tetragonal Zr3Mg5 in I4/mmm, no. 139, -4.5% biaxial strain parallel to (001) / DFT-HSE06 / density of electronic states g(E) within roughly 0.2 eV on either side of the Fermi level 0.729 states/eV per atom / E(ε) − E(0) 32.38 meV per atom / average of the two in-plane principal stresses (tension taken as positive) -5.611 GPa
monoclinic Rh3RbO6 in C2/m, no. 12 / PET-OMat-S (machine-learned potential) (remark: without LO-TO splitting) / maximum zone-center phonon frequency (no LO-TO splitting) 535 cm⁻¹
C2Sb2O6S2 in C2/c, at 6 GPa / HSE06+D3(BJ) / computed band gap 2.49 eV
trigonal Mo2WO8 in P-3m1, no. 164 / N12-SX / computed band gap 0.00 eV
rock-salt indium(III) phosphide / DFT (LDA) / cell volume per atom 20.0 Å3/atom [experiment: InP (F-43m): volume = 25.27 Å³/atom (diffraction)]
hexagonal Al23Cr4 in P6_3/mmc, no. 194 / SevenNet-0 (machine-learned potential) / compression modulus 90 GPa
GeSe3 in P21/m / r²SCAN+rVV10 / cell volume per atom 24.7 Å3/atom
tetragonal RhSmP in I4_1md, no. 109, keeping the LaRhP lattice / DFT-PBEsol / density of electronic states g(E) within roughly 0.2 eV on either side of the Fermi level 3.517 states/eV per atom / spin polarization near the Fermi level 83.18 % / largest atomic spin magnetic moment 5.476 μB
tetragonal NiOsSc2 in P4/mmm, no. 123 / DFT-r2SCAN / mean Fermi velocity ⟨vF⟩ 4.943 10⁵ m/s
orthorhombic In3RhCa4 in Pmm2, no. 25 / DFT-PBEsol (remark: doubtful: it relaxed to a cell whose proportions differ from the given one's by over 8%) / computed band gap 0.00 eV
rhombohedral BiScBa2O6 in R-3, no. 148 / DFT-r2SCAN / CBM effective mass 0.53 m₀
AlB3N2P2, sheet / DFT-HSE06 / computed smallest direct gap 3.287 eV / average two-dimensional elastic modulus E2D 193.1 N/m
tetragonal ordered YAs0.5Sb0.5 in P4/mmm, no. 123 / SevenNet-0 (machine-learned potential) / modulus of rigidity (Hill average) 26.35 GPa / polycrystalline Young's modulus (Hill) 69.87 GPa / C11 100.5 GPa / C12 68.51 GPa / C13 31.18 GPa / C33 139.1 GPa
monoclinic Ga2Li2S3Te in C2, no. 5 / DFT-PBEsol / cell volume per atom 21.8 Å3/atom
tetragonal AlNi4Sc2Si3 in P-4m2, no. 115 / DFT-r2SCAN / cell volume per atom 13.9 Å3/atom
tetragonal AlGaRh2Fe2Ti2 in P-4m2, no. 115 / DFT-r2SCAN / C33 379.1 GPa / C44 131.3 GPa / νH 0.250 / polycrystalline P-wave velocity 6.878 km/s / shear sound speed (polycrystalline) 3.969 km/s / θD^el 557.9 K
tetragonal Pd11Hf9 in I4/m, no. 87 / MACE-MPA-0 (machine-learned potential) / softest optical mode frequency at q = 0 (negative if unstable) -44.88 cm⁻¹
rhombohedral SnRaCl6 in R-3, no. 148 / DFT-HSE06 / cell volume per atom 28.3 Å3/atom
orthorhombic PbTlBr3 in Pnma, no. 62 / DFT-HSE06 / computed band gap 3.28 eV
hexagonal tungsten diselenide in P-6m2, no. 187 / DFT (LDA) / computed band gap 1.29 eV [experiment: WSe2 (P-6m2): optical gap = 1.74 eV (film, 1 layer, 12 K, micro-photoluminescence)]
HfCrRuAl in F-43m, +2.4% biaxial strain in the (111) plane, other dimensions held / rSCAN / magnetization M 0.75 μ_B/atom
orthorhombic Pt3V in Pmmn, no. 59 / DFT-r2SCAN / shear sound speed (polycrystalline) 2.145 km/s / θD^el 294.2 K
orthorhombic AuC2N3 in Cmcm, no. 63 / DFT-r2SCAN / D_calc 5.080 g cm⁻³ / mean NN distance 1.317 Å / cell length a 3.466 Å / b 5.934 Å / lattice constant c 16.72 Å / ⟨d⟩ from the Au site to its 2 NNs 1.957 Å
triclinic C50H48N6O2 in P-1, no. 2 / rVV10 (remark: doubtful) / direction-averaged hole mass mh (harmonic mean) 6.256 m₀